Simulation summary

Crystal & Space group & Case & Theory & Remark & Result & observed \\
\hline
rocksalt PbTe & Fm-3m, no. 225 & - & GW (G0W0@PBE) & - & calculated E_gap 0.9 eV & band gap 0.31 eV (rock salt, 300 K) \\
perovskite KMgF3 & Pm-3m, no. 221 & (001) plane strained biaxially by +1.6% & PET-OMAD-S (machine-learned potential) & - & average lattice thermal conductivity at 300 K 4.950 W/(m·K); κ_L perpendicular to c at 300 K 4.731 W/(m·K); c-axis lattice thermal conductivity at 300 K 5.387 W/(m·K); directionally averaged lattice thermal conductivity at 300 K without isotope scattering 4.996 W/(m·K) & unstrained KMgF3 (Pm-3m): thermal conductivity 10 W/(m K) (295 K) \\
KNa3H4 & Pm-3m & - & DFT (PBE) & - & enthalpy of mixing ΔH_mix from the Fm-3m end members NaH and KH 46.36 meV atom⁻¹ & - \\
NaYSe2 & R-3m, no. 166 & (0001) plane strained biaxially by -1.6% & revPBE & - & V/N 26 A^3/atom & - \\
TaInN2 & P3m1, no. 156 & - & DFT (PBEsol) & doubtful: the gap is so narrow that the bands may be inverted & directional harmonic mean hole mass ⟨1/m_h*⟩⁻¹ 0.384 mₑ & - \\
HfTi2C2N & P-3m1, no. 164 & - & DFT (PBEsol) & - & calculated E_gap 0.0 eV & - \\
ordered Hg0.5Mg0.5S & R3m, no. 160 & - & DFT (LDA) & - & ΔH_f -0.9 eV/atom & - \\
AlBN2 & Cm, no. 8 & - & rev-vdW-DF2 & - & shortest center-to-vertex distance in the Al coordination polyhedron 1.851 angstrom; first-shell Al bond distance (max.) 1.915 angstrom & - \\
A15 Ti3Sb & - & - & DFT (PBEsol) & - & incompressibility 130 GPa & - \\
Ba2NH & R-3m, no. 166 & +1% biaxial strain in (0001), no Poisson relaxation & HSE06@PBE & - & calculated E_g (direct) 2.353 eV & - \\
rocksalt LaS & Fm-3m, no. 225 & (001) plane strained biaxially by -2.4% & DFT (PBEsol) & - & V/N 23 A^3/atom & unstrained LaS (Fm-3m): volume 24.24 Å³/atom (diffraction) \\
antifluorite Na2Te & - & under 1.5 GPa pressure & PW91 & - & V/N 31 A^3/atom & Na2Te (Fm-3m) at ambient pressure: volume 32.60 Å³/atom (diffraction) \\
ordered Hf0.75Zr0.25N & Pm-3m, no. 221 & - & PET-OMat-S (machine-learned potential) & - & ΔH_f -1.8 eV/atom & - \\
Lu & P63/mmc, no. 194 & under 1 GPa pressure & DFT (PBEsol) & - & a-axis length 3.425 angstrom; length of lattice vector c 5.318 angstrom; calculated density 10.76 g/cm^3; mean nearest-neighbour distance 3.313 angstrom; shortest center-to-vertex distance in the Lu coordination polyhedron 3.313 angstrom; first-shell Lu bond distance (max.) 3.425 angstrom & Lu (P63/mmc) at ambient pressure: density 9.841 g/cm³ (293 K, given as specific gravity); Lu (hcp, P63/mmc) at ambient pressure: a = 3.516, c = 5.57 Å \\
NbTaMo & I4mm, no. 107 & constrained to the NbWMo lattice & DFT (r2SCAN) & - & phonon contribution to the basal-plane electrical resistivity at 300 K 8.328 μΩ·cm; phonon-induced electrical resistivity in the c direction at 300 K 12.80 μΩ·cm; λ_e-ph 0.513; electronic mean free path ℓ at 300 K 7.793 nm & - \\
cubic Cs2AgSbCl6 & - & - & DFT (PBE) & - & electron effective mass 0.36 mₑ & - \\
TiAl3 & P4/mmm & - & DFT (PBE) & doubtful & average Fermi velocity 3.826 10⁵ m/s & - \\
α-Ti & - & (0001) plane strained biaxially by -2.4% & DFT (r2SCAN) & - & lowest zone-centre optic mode frequency (negative when imaginary) 138.9 cm^-1; phonon contribution to the basal-plane electrical resistivity at 300 K 44.34 μΩ·cm; phonon-induced electrical resistivity in the c direction at 300 K 40.40 μΩ·cm; λ_e-ph 0.486; electronic mean free path ℓ at 300 K 3.233 nm & unstrained Ti (P63/mmc): resistivity 48 μΩ cm (single crystal, along c, 273 K), electron–phonon coupling constant 0.38 (empirical, from tunnelling, Tc and specific heat); unstrained Ti (α, hexagonal close-packed, P63/mmc): resistivity 45.35 μΩ cm (single crystal, in the basal plane, 298 K) \\
CaCuO2 & P4/mmm & at 10 GPa & DFT (r2SCAN) & without LO-TO splitting & top zone-centre optical mode 658 cm^-1 & CaCuO2 (infinite-layer, P4/mmm): highest zone-centre phonon 573 cm⁻¹ (film, 300 K, infrared reflectivity) \\
Ta3HfC4 & P4/mmm, no. 123 & - & PET-OMAD-S (machine-learned potential) & - & incompressibility 288 GPa & - \\
wurtzite SiC & - & (0001) plane strained biaxially by -1.5% & DFT (PBEsol) & - & V/N 10 A^3/atom & unstrained SiC (P63mc): volume 10.34 Å³/atom (diffraction) \\
Ag2H & P-3m1, no. 164 & - & DFT (PBEsol) & - & elastic constant C33 183.2 GPa; elastic constant C44 12.18 GPa; polycrystalline Poisson's ratio ν (Hill average) 0.416; longitudinal acoustic velocity (polycrystalline average) 3.891 km/s; speed of sound (shear waves, polycrystal) 1.479 km/s; Debye temperature (elastic) 218.0 K & - \\
TaNbCN & P3m1, no. 156 & - & DFT (LDA) & - & calculated E_gap 0.0 eV & - \\
TaTiMo & P3m1, no. 156 & - & PET-OMat-S (machine-learned potential) & - & V/N 17 A^3/atom & - \\
VFeBi & F-43m, no. 216 & constrained to the VFeSb lattice & DFT (PBEsol) & - & magnetization M 0.0 μ_B/atom & - \\
WGeSi & I4mm & - & DFT (PBEsol) & - & incompressibility 211 GPa & - \\
B3 ZnO & - & -4.5% uniaxial strain parallel to [111] & PBEsol on HSE06 bands+SOC & - & 300 K electron mobility averaged over x, y and z 290.2 cm²/Vs; electron mobility μ_e in the loading direction at T = 300 K 246.0 cm²/Vs; mean electron mobility transverse to the applied stress at 300 K 312.3 cm²/Vs & unstrained ZnO (wurtzite, P63mc): electron mobility 200 cm²/(V s) (bulk) \\
alpha-Hf & - & - & DFT (PBE) & - & density of states within about 0.2 eV of the Fermi energy 0.760 states/eV per atom & - \\
CdO & Fm-3m & +0.75% biaxial strain in the (111) plane & DFT (PBE) & doubtful & density of states within about 0.2 eV of the Fermi energy 0.040 states/eV per atom & - \\
GaAlO3 & R3m, no. 160 & (0001) plane strained biaxially by +0.5% & PBE+D3(BJ) & - & elastic constant C13 91.31 GPa; elastic constant C33 67.44 GPa; elastic constant C44 52.97 GPa; strain energy per atom 0.490 meV atom⁻¹; average in-plane stress (tensile positive) 1.135 GPa; polycrystalline Poisson's ratio ν (Hill average) 0.317 & - \\
MgSiO3 & R-3c, no. 167 & - & mBJ & - & calculated E_g (direct) 6.152 eV & MgSiO3 (enstatite, Pbca): band gap 8.8 eV (300 K, normal-incidence specular reflectance) \\
ScYGaN3 & P3m1, no. 156 & constrained to the ScInGaN3 lattice & hybrid DFT (HSE06) & - & calculated E_g (direct) 2.832 eV & - \\